Calculated properties

[r2SCAN] Mg2ScWS5O (P1): formation energy = -1.49 eV per atom
[PBEsol] Ga2AsSb (P-4m2), +2.25% biaxial strain in the (001) plane: volume = 26.1 Å³ per atom
[HSE06] CdAlInGeSbAs3 (P1): formation energy = -0.27 eV per atom
[SG4] In5GaP4Sb2 (C222), -0.5% uniaxial strain along [010]: volume = 27.0 Å³ per atom
[PBEsol] AuP (Imma): lattice constant a = 3.248 Å, lattice constant c = 5.538 Å, density = 9.385 g/cm³, mean distance to the nearest neighbour = 2.264 Å
[HSE12s] NbS (Cm): volume = 16.2 Å³ per atom [measured: NbS (P-6m2): volume 15.55 Å³/atom (diffraction)]
[HSE06] Tl4As3Bi (P-43m): lowest optical phonon at the zone centre (negative if imaginary) = 22.48 cm⁻¹
[PET-MAD-S 1.6 (machine-learned potential)] CaHe2TiF6 (Fm-3m): volume = 14.3 Å³ per atom
[PBEsol] NaGaI4 (I-4): mean electron effective mass = 1.21 electron masses
[PET-OMat-S (machine-learned potential)] HfTiSi (Ima2) (remark: without LO-TO splitting): highest zone-center phonon frequency = 378 cm⁻¹
[BLYP+D3] InGa5Sb6 (P3m1) (remark: doubtful: it includes the strain energy of another functional's geometry): formation energy = -0.20 eV per atom
[PBEsol] Hf2WAl3 (R-3m), -1.5% uniaxial strain along [0001]: density of states within about 0.2 eV of the Fermi level = 0.651 states/eV per atom, energy relative to the unstrained cell = 2.781 meV/atom, uniaxial stress, positive in tension = -3.577 GPa
[LDA] Mo2Al (P-3m1): resistivity times mean free path, ρλ (in the basal plane) = 8.893 10⁻¹⁶ Ω m², resistivity times mean free path, ρλ (along c) = 11.84 10⁻¹⁶ Ω m²
[MACE-MPA-0 (machine-learned potential)] RhPt5 (Cmmm), -1.5% biaxial strain in the (010) plane: lowest optical phonon at the zone centre (negative if imaginary) = 90.56 cm⁻¹
[LDA] Zr4Mo4Al3Ga (Amm2), +1.2% biaxial strain in the (001) plane: density of states within about 0.4 eV of the Fermi level = 0.561 states/eV per atom
[PBEsol] LaYCo2 (Amm2): net magnetic moment = 0.25 μB per atom
[mBEEF] Ta2Nb3W (R-3m): density of states within about 0.2 eV of the Fermi level = 0.439 states/eV per atom
[r2SCAN+SOC] Mo3SSe3Te2 (P3m1): calculated band gap = 0.00 eV
[r2SCAN] MgCd5 (P-62m): volume = 21.4 Å³ per atom
[SevenNet-l3i5 (machine-learned potential)] Cu2Ga2Se3Te (C2), +3.6% shear strain between [100] and [010]: lowest optical phonon at the zone centre (negative if imaginary) = 57.94 cm⁻¹
[OFR2] KLu2NbO6 (R3): formation energy = -3.07 eV per atom
[r2SCAN+SOC] Lu2SiS (R-3m): density of states within about 0.2 eV of the Fermi level = 0.225 states/eV per atom, mean Fermi velocity = 5.204 10⁵ m/s
[MACE-MPA-0 (machine-learned potential)] LaBiO2Se (P21/m), -1.5% uniaxial strain along [001]: energy relative to the unstrained cell = 1.388 meV/atom, uniaxial stress, positive in tension = -1.392 GPa
[PET-MAD-S 1.6 (machine-learned potential)] SrNa6F8 (R-3) (remark: without LO-TO splitting): highest zone-center phonon frequency = 361 cm⁻¹